Calculated properties

Pd8InAl2(100) surface [C2/m], 12.9-Å-thick slab by HSE12 -> calculated band-gap energy 0.00 eV
Sc2Al3SiGe [Cm] by BEEF-vdW -> enthalpy of formation -0.48 eV/atom
ordered WS1.5Te0.5 [C2/m] by HSE06+D3(BJ) -> calculated band-gap energy 1.16 eV
Ba8RhAu2Cu [P2/m], neutral Cu interstitial, 24-atom cell, from the pure elements by PET-OMat-S (machine-learned potential) -> formation energy E_f 0.44 eV
SrHgO2 [R-3m], Bi(Hg) defect, on 1 of 7 sublattice sites by MS1 -> total spin moment ms of the cell 0.999 Bohr magnetons, maximum local spin moment 0.275 Bohr magnetons
Ag8Al [I4/mmm] by DFT-HSE06 -> calculated band-gap energy 0.00 eV
Ca6La3AlGa2N3 [C2/m] by DFT-HSE06 -> enthalpy of formation -0.70 eV/atom
LaAuGa5 [P4/mmm], neutral Vac(Au) defect, supercell size: 28 atoms by WC -> average DOS within approximately ±0.4 eV of the Fermi level 0.437 states/eV per atom
SrAgIn(10-10) surface [P-62m], 13.5-Å-thick slab by r2SCAN+SOC -> work function φ 2.58 eV
MgPt3O8 [R-3m], neutral Cu interstitial, 48-atom cell, from the pure elements by rVV10 -> formation energy E_f -1.47 eV
ordered W1.5Mo1.5Al [Pmm2], Mn(W) defect (site 1 of 2), on 1 of 12 sublattice sites by DFT-PBEsol -> substitutional energy 0.36 eV
V2IrTe6(110) surface [C2/m], 7.7-Å-thick slab by DFT-HSE06 -> calculated band-gap energy 0.00 eV
full-Heusler Co2FeAl, vanadium substitutional on Al, 12.5% V-doped by DFT-PBEsol -> average DOS within approximately ±0.4 eV of the Fermi level 0.582 states/eV per atom, spin polarization near EF -20.11 %, total spin moment ms of the cell 40.83 Bohr magnetons, maximum local spin moment 2.795 Bohr magnetons
Y3GaSi3 [Imm2], neutral Ga(Si) defect (3-fold site), supercell size: 35 atoms by r2SCAN+SOC -> average DOS within approximately ±0.4 eV of the Fermi level 0.430 states/eV per atom
Ba2IrAuGe [P4/nmm] by DFT-HSE06 -> calculated band-gap energy 0.00 eV
PbSnSSe [C2/m] by DFT-r2SCAN (remark: doubtful: the cell's symmetry or starting geometry may have kept it from a lower structure) -> unit-cell edge length a 7.347 Å, density 6.724 g cm⁻³, mean nearest-neighbour (NN) spacing 2.974 Å
BiMnSe3(010) surface [P2_1/m], 7.3-Å-thick slab by HISS -> maximum local spin moment 4.144 Bohr magnetons
Cd4Hg2SSe5 [R3], neutral Vac(Hg) defect (site 2 of 2), supercell size: 24 atoms, reference: pure elements by DFT-PBEsol -> formation energy E_f 2.47 eV
Hf2In4Ga [P4/mbm], neutral In-on-Hf antisite, 28-atom cell by DFT-r2SCAN -> average DOS within approximately ±0.4 eV of the Fermi level 0.449 states/eV per atom
Ti6V2FePt3N3 [C2/m] by DFT-r2SCAN -> density 9.087 g cm⁻³, mean nearest-neighbour (NN) spacing 2.138 Å, unit-cell edge length a 9.696 Å, b lattice parameter 5.821 Å, unit-cell edge length c 6.953 Å, conventional unit-cell parameter β 93.13 °
ZrIrP [P-62m] by PET-MAD-S 1.6 (machine-learned potential) -> VRH shear modulus G 84.24 GPa, Young's modulus (Voigt–Reuss–Hill average) 220.9 GPa, C11 325.7 GPa, C12 141.8 GPa, C13 135.5 GPa, C33 281.5 GPa
Cs2MnBr6, (111) thin film, ~12 Å thick, indexed on the ordered crystal's axes by DFT-HSE06 -> calculated band-gap energy 1.40 eV
Pt3Cu2Al3 [P4mm], neutral Vac(Cu) defect (next to 4 Al and 8 Pt), supercell size: 32 atoms, reference: pure elements by DFT-r2SCAN -> formation energy E_f 0.64 eV
IrCoCuAl [F-43m], (110) surface, 6.2 Å film by DFT-r2SCAN -> mean nearest-neighbour (NN) spacing 2.480 Å, geometric slab thickness excluding atomic radii 4.302 Å, shortest interatomic contact 2.445 Å
wurtzite-stannite Ag2HgSnSe4 by DFT-r2SCAN -> unit-cell edge length a 8.464 Å, b lattice parameter 7.503 Å, unit-cell edge length c 7.102 Å [experiment: a = 8.461, b = 7.34, c = 6.99 Å (diffraction, on the paper's own axes)]
Fe3Ge [Pm-3m] by DFT (LDA) -> average DOS within approximately ±0.4 eV of the Fermi level 1.104 states/eV per atom, spin polarization near EF -52.53 %, maximum local spin moment 2.036 Bohr magnetons [experiment: ordered moment = 2.2 μB (for Fe, magnetization and Mossbauer spectroscopy)]
PdAuAgIn [I-4m2], Cd(Pd) defect, 20% Cd-doped by WC -> average DOS within approximately ±0.4 eV of the Fermi level 0.327 states/eV per atom
PtPd3 [I4/mmm] by DFT-r2SCAN -> unit-cell edge length a 3.921 Å, unit-cell edge length c 7.790 Å, density 14.26 g cm⁻³, mean nearest-neighbour (NN) spacing 2.764 Å, shortest interatomic contact 2.764 Å
BaCuSi(100) surface [P4/nmm], 4.2-Å-thick slab by r2SCAN+SOC (remark: doubtful: it includes the strain energy of another functional's geometry) -> γ_surf 0.76 J/m2
NiB [Cmcm], F substituting for B, 1 in 12 by r2SCAN+rVV10 -> substitutional energy 0.48 eV
NiCu5In2 [P4/mmm] by DFT (LDA) -> average DOS within approximately ±0.4 eV of the Fermi level 0.391 states/eV per atom
TaIrNiZn [I-4m2], Cu(Ir) defect, on 1 of 8 sublattice sites by DFT-r2SCAN -> unit-cell edge length a 3.920 Å, unit-cell edge length c 7.194 Å, doped-site bond distance d_avg, averaged over the 12 nearest neighbours 2.676 Å, relative variation of the volume per atom -0.323 %